Simulation summary

Q: What does r2SCAN+rVV10 give for Re₄W₂Nb (I4mm)?
A: The theoretical band gap is 0.0 eV.

Task: estimate the hybrid DFT (HSE06) result for Zr₂SnSrO₆ (R3).
Answer: theoretical band gap 4.1 eV

Q: What does hybrid DFT (HSE06) give for CdPb3Zn2O6 (Cmm2) (on the lattice of CdSn3Zn2O6)?
A: The theoretical band gap is 1.2 eV.

Task: estimate the r2SCAN0 result for Ga₂In₄P₃As₃ (P3m1).
Answer: theoretical band gap 1.7 eV

Q: What does vdW-DF-cx give for GeBiS (C2/m) (on the lattice of GeSbS)?
A: The theoretical band gap is 0.0 eV.

Q: What does mBJ give for Pb₂P₂O₇ (lead(II) pyrophosphate) (C2/m)?
A: The theoretical band gap is 4.8 eV.

Task: estimate the r2SCAN-L result for Rh₂NpGe₂ (I4/mmm).
Answer: theoretical band gap 0.0 eV

Q: What does optB88-vdW give for Hf2NbGe2 (P4/mbm)?
A: The theoretical band gap is 0.0 eV.

Q: What does DFT (r2SCAN) give for Ga₂B₅As₂Sb₅ (R3m)?
A: The theoretical band gap is 0.0 eV.

Task: estimate the WC result for Mg₃Zn₂S₄Se (R3m).
Answer: theoretical band gap 2.1 eV

Q: What does HSE12 give for Mg₂CaS₃ (C2/m)?
A: The theoretical band gap is 4.5 eV.

Task: estimate the vdW-DF-cx result for AlCu₂Pt₃ (Cmmm).
Answer: theoretical band gap 0.0 eV

Q: What does DFT (LDA) give for TiFeCoGe (F-43m) (on the lattice of CrFeCoGe)?
A: The theoretical band gap is 0.0 eV.

Task: estimate the hybrid DFT (HSE06) result for InTi₃N (Pm3̄m) (uniaxial ε_[001] = -2.4%, ε_⊥ = 0).
Answer: theoretical band gap 0.0 eV

Task: estimate the hybrid DFT (HSE06) result for 33R-silicon carbide (R3m) (biaxially strained by +2.4% in the (101̄0) plane).
Answer: theoretical band gap 2.6 eV
Experiment gives unstrained SiC (33R, R3m) a band gap of 3.0 eV.

Q: What does hybrid DFT (HSE06) give for Cu₄AgIr₃ (Cm) (biaxially strained by +0.5% in the (001) plane)?
A: The theoretical band gap is 0.0 eV.

Task: estimate the SCAN result for Bi₂AsS (R3̄m).
Answer: theoretical band gap 0.0 eV

Q: What does DFT (LDA) give for Ga₃B₃As₄Bi₂ (P3m1)?
A: The theoretical band gap is 0.0 eV.

Task: estimate the DSH result for AlOBr (Pmmn).
Answer: theoretical band gap 6.9 eV

Q: What does DFT (r2SCAN) give for V2Fe3Sn3 (Pmmm)?
A: The theoretical band gap is 0.0 eV.

Task: estimate the hybrid DFT (HSE06) result for InTe₂ (C2/m).
Answer: theoretical band gap 0.0 eV

Task: estimate the WC result for Ga₂ZnAg₂S₅ (Cm) (biaxially strained by -0.5% in the (001) plane).
Answer: theoretical band gap 0.6 eV

Q: What does hybrid DFT (HSE06) give for CdCu₂GeSe₂Te₂ (Fmm2)?
A: The theoretical band gap is 0.6 eV.

Q: What does evGW@r2SCAN give for InBr (indium(I) bromide) (Pm3̄m)?
A: The theoretical band gap is 2.5 eV.
In experiments on InBr (Cmcm), the band gap is 2.13 eV (single crystal, 2 K, wavelength-modulated absorption).